Compound  Space group  Functional  Remark  Result  experiment
Mn₂Li₅O₈  Pm  r2SCAN+U  -  maximum local magnetic moment 1.34 Bohr magnetons; magnetisation μ0M 0.21 T; abs(P(EF)) 100 %; energy advantage of parallel spin alignment over the best alternative arrangement 8.6 meV per magnetic atom  -
Mn₃P  Pm3̄m  r2SCAN meta-GGA  -  maximum local magnetic moment 3.40 Bohr magnetons; magnetisation μ0M 0.53 T; abs(P(EF)) 1 %; energy advantage of parallel spin alignment over the best alternative arrangement -73 meV per magnetic atom  -
PdNi₂Ba₂O₅  I4̄m2  r2SCAN meta-GGA  -  maximum local magnetic moment 1.51 Bohr magnetons; magnetisation μ0M 0.00 T; energy advantage of parallel spin alignment over the best alternative arrangement -183 meV per magnetic atom  -
CoFe₃W₂  R3̄m  r2SCAN meta-GGA  -  maximum local magnetic moment 2.53 Bohr magnetons; magnetisation μ0M 1.39 T; abs(P(EF)) 6 %; energy advantage of parallel spin alignment over the best alternative arrangement 55 meV per magnetic atom  -
Mn₂NdSi₂  I4/mmm  r2SCAN meta-GGA  4f moments left out  maximum local magnetic moment 3.42 Bohr magnetons; magnetisation μ0M 0.00 T; abs(P(EF)) 0.00 %; energy advantage of parallel spin alignment over the best alternative arrangement -82 meV per magnetic atom  ordered moment 2.83 μB (for Nd, 1.6 K, neutron diffraction), saturation moment per atom 1.03 μB (ThCr2Si2 type, powder, 4.2 K, at 20 kOe, Faraday method)
ScMnCdHoO₆  Pm  r2SCAN+U  4f moments left out; the magnetic order is undecided  maximum local magnetic moment 2.64 Bohr magnetons; magnetisation μ0M 0.00 T; energy advantage of parallel spin alignment over the best alternative arrangement -0.4 meV per magnetic atom  -
Mn₂SBr₂  Cmcm  r2SCAN+rVV10  -  maximum local magnetic moment 4.13 Bohr magnetons; magnetisation μ0M 0.00 T; energy advantage of parallel spin alignment over the best alternative arrangement -219.9 meV per magnetic atom  -
Co2NiCu6  P-3m1  r2SCAN meta-GGA  the magnetic order is undecided  maximum local magnetic moment 1.96 Bohr magnetons; magnetisation μ0M 0.00 T; abs(P(EF)) 0.00 %; energy advantage of parallel spin alignment over the best alternative arrangement -1 meV per magnetic atom  -
CuRh(SO4)2  C2/m  r2SCAN meta-GGA  -  maximum local magnetic moment 0.30 Bohr magnetons; magnetisation μ0M 0.00 T; abs(P(EF)) 100 %  -
V₂SrO₄  I4₁/amd  r2SCAN+U  -  maximum local magnetic moment 1.58 Bohr magnetons; magnetisation μ0M 0.52 T; energy advantage of parallel spin alignment over the best alternative arrangement 5 meV per magnetic atom  -
VAlO₃  R3̄  r2SCAN+U  the magnetic order is undecided  maximum local magnetic moment 1.49 Bohr magnetons; magnetisation μ0M 0.00 T  -
ScFeSb₂O₆  Pcc2  r2SCAN+U+rVV10  -  maximum local magnetic moment 3.88 Bohr magnetons; magnetisation μ0M 0.00 T; energy advantage of parallel spin alignment over the best alternative arrangement -127 meV per magnetic atom  -